DFT results

[DFT-PBEsol] diamond cubic elemental tin, P = 6 GPa: V/N = 31.3 Å^3/atom; vs expt.: Sn (Fd-3m) at ambient pressure: volume = 34.19 Å³/atom (diffraction)
[DFT (LDA)] TiNi2Zr (space group Fm-3m, cubic): V/N = 14.1 Å^3/atom
[DFT (LDA)] elemental sodium (space group Im-3m, cubic): V/N = 33.2 Å^3/atom; vs expt.: volume = 39.49 Å³/atom (293 K, diffraction)
[DFT-PBEsol] rhombohedral KNbO3 (space group R3m), -0.75% biaxial strain in the (0001) plane: V/N = 12.7 Å^3/atom; vs expt.: unstrained KNbO3 (P4mm): volume = 12.98 Å³/atom (diffraction)
[PET-MAD-S 1.6 (machine-learned potential)] Sc2AlN3 (space group I4/mmm, tetragonal): V/N = 10.4 Å^3/atom
[DFT-PBEsol] WMoN2 (space group Imm2, orthorhombic): V/N = 10.0 Å^3/atom
[DFT (LDA)] rock-salt zinc(II) oxide (space group Fm-3m, cubic): V/N = 9.4 Å^3/atom; vs expt.: ZnO (P63mc): volume = 11.80 Å³/atom (diffraction)
[PET-OMat-S (machine-learned potential)] zinc-blende BP (space group F-43m), +3% biaxial strain in the (001) plane: V/N = 12.3 Å^3/atom; vs expt.: unstrained BP (F-43m): volume = 11.68 Å³/atom (diffraction)
[DFT (r2SCAN)] ScMgGe (space group P63/mmc): V/N = 18.9 Å^3/atom
[DFT-PBE] OsSe2 (space group Pa-3): V/N = 18.0 Å^3/atom; vs expt.: volume = 17.52 Å³/atom (diffraction)
[PET-OMat-S (machine-learned potential)] perovskite potassium magnesium trifluoride, P = 3 GPa: V/N = 12.8 Å^3/atom; vs expt.: KMgF3 (Pm-3m) at ambient pressure: volume = 12.67 Å³/atom (diffraction)
[DFT (LDA)] LaPd2Ge2 (space group I4/mmm, tetragonal): V/N = 18.5 Å^3/atom
[PET-MAD-S 1.6 (machine-learned potential)] LaRuC (space group P4/nmm, tetragonal): V/N = 19.3 Å^3/atom
[MACE-MPA-0 (machine-learned potential)] CsCl-type InRh (space group Pm-3m, cubic): V/N = 17.0 Å^3/atom; vs expt.: volume = 16.32 Å³/atom (diffraction)
[PBEsol+D3] 2H-tin(IV) sulfide (space group P-3m1, trigonal), under uniaxial strain of -2.25% in the [1-100] direction: V/N = 21.5 Å^3/atom
[GFN1-xTB (tight binding)] titanium(IV) selenide (space group Pbcn, orthorhombic) (remark: doubtful: it relaxed to a cell whose proportions differ from the given one's by over 8%): V/N = 19.9 Å^3/atom; vs expt.: TiSe2 (P-3m1): volume = 21.60 Å³/atom (diffraction)
[PET-OMat-S (machine-learned potential)] sodium bromide (space group Cmcm, orthorhombic) (remark: doubtful: it relaxed to a cell whose proportions differ from the given one's by over 8%): V/N = 30.6 Å^3/atom; vs expt.: NaBr (Fm-3m): volume = 26.64 Å³/atom (diffraction)
[DFT (LDA)] marcasite-type FeSe2 (space group Pnnm): V/N = 15.9 Å^3/atom; vs expt.: volume = 16.52 Å³/atom (198 K, diffraction)
[DFT (LDA)] rock-salt zirconium monocarbide: V/N = 12.4 Å^3/atom; vs expt.: volume = 12.98 Å³/atom (298 K, diffraction)
[DFT-PBEsol] NiCuAl (space group P3m1, trigonal): V/N = 12.0 Å^3/atom
[r2SCAN+D3(BJ)] antifluorite disodium selenide (space group Fm-3m, cubic), (001) biaxial strain, ε = +2%: V/N = 26.0 Å^3/atom; vs expt.: unstrained Na2Se (Fm-3m): volume = 26.31 Å³/atom (diffraction)
[PET-OMat-S (machine-learned potential)] InAuCuSb (space group P3m1, trigonal): V/N = 21.2 Å^3/atom
[DFT (LDA)] AgCuAl2 (space group P2/m, monoclinic): V/N = 14.4 Å^3/atom
[DFT (LDA)] D022 hafnium trialuminide (space group I4/mmm, tetragonal): V/N = 16.5 Å^3/atom